DFT results

At the r2SCAN level, Hf3Ti3Mo2WCu3 [Imm2] shows a volume per atom of 16 Å^3/atom.
According to mBEEF, Rb$_{2}$InScS$_{4}$ [P2/m] has a volume per atom of 25 Å^3/atom.
At the r2SCAN level, SrRuTeO6 [P312] shows a volume per atom of 14 Å^3/atom.
At the r2SCAN level, Li2CdSiSe4 [I-4] (-1.6% uniaxial strain along [100]) shows a volume per atom of 24 Å^3/atom.
At the HSE12s level, Fe$_{4}$Co$_{2}$Al$_{3}$Si$_{3}$ [Imm2] shows a volume per atom of 10 Å^3/atom.
At the PET-OMAD-S (machine-learned potential) level, Cd$_{5}$OSe$_{4}$ [I-4m2] shows a volume per atom of 25 Å^3/atom.
According to r2SCAN, RhZnCu$_{4}$ [F-43m] has a volume per atom of 12 Å^3/atom.
At the SOGGA11 level, KLi$_{2}$VO$_{4}$ [I-42m] (remark: doubtful: it relaxed to a cell whose proportions differ from the given one's by over 8%) shows a volume per atom of 14 Å^3/atom.
According to r2SCAN+rVV10, Ta2MoSe4Te2 [P3m1] has a volume per atom of 24 Å^3/atom.
According to r2SCAN, NaZnAsO$_{4}$ [I-4] has a volume per atom of 14 Å^3/atom.
At the LDA level, Sn2SiGeO8 [I-4m2] shows a volume per atom of 11 Å^3/atom.
According to HSE06, GdIr$_{3}$Pt$_{2}$ [P6/mmm] has a volume per atom of 17 Å^3/atom.
At the HISS level, Hf2TiN3 [I4/mmm] shows a volume per atom of 11 Å^3/atom.
At the r2SCAN level, SiC [Imm2] shows a volume per atom of 11 Å^3/atom. As measured, SiC (27-layer polytype, R3m) has a volume of 10.34 Å³/atom (diffraction).
At the PET-MAD-S 1.6 (machine-learned potential) level, TiPt2 [Immm] shows a volume per atom of 15 Å^3/atom.
At the r2SCAN+rVV10 level, CsAuS [Cmcm] shows a volume per atom of 32 Å^3/atom.